Simulation summary

Formula; Symmetry; Case; experiment; Method; Average volume per atom [Å³ per atom]
TiO2; P6222; started as P3221; TiO2 (P42/mnm): volume = 10.41 Å³/atom (diffraction); GFN1-xTB (tight binding); 17.0
Cu2HgSnS2Te2; Fmm2; -; -; SCAN+rVV10; 25.0
Ca2HfTiO6; I4/m; +2.4% uniaxial strain along [100]; -; hybrid DFT (HSE06); 12.1
In5N2As2Sb; R3m; -; -; DFT (r2SCAN); 24.1
double perovskite barium magnesium tungstate; Fm3̄m; -; volume = 13.32 Å³/atom (diffraction); DFT-PBEsol; 13.2
moganite (SiO2); C2/c; -1.6% biaxial strain in the (010) plane; unstrained SiO2 (C2/c): volume = 12.67 Å³/atom (298 K, diffraction); BKS (force field); 11.8
GeSi₇; R3̄m; (0001) in-plane biaxial strain of +1.6%; -; DFT-PBEsol; 22.3
Li4Ba2SrCaP4; C2/m; -; -; hybrid DFT (HSE06); 22.8
BaLaFeRuO₆; P4̄2c; -; -; DFT (r2SCAN); 12.6
NiIrPt₄Al₈; P2/m; -; -; DFT (r2SCAN); 15.0
In₂Ga₃P₄As; Cm; ε_[100] = +2%, uniaxial; -; DFT-PBEsol; 22.8
Al₃NP₂; P3m1; -; -; DFT-PBEsol; 16.8
Ag₂Al; Cmmm; ε_[010] = -1%, uniaxial; -; SevenNet-l3i5 (machine-learned potential); 17.2
ZnSnP₁₄; Pnma; ε_[010] = -1.5%, uniaxial; -; hybrid DFT (HSE06); 21.1
Li2SiSeO6; R3; -; -; DFT-PBEsol; 9.1
Mg₄SiGe₃P₂As₆; P1; ε_[001] = +1.5%, uniaxial; -; DFT-PBEsol; 23.7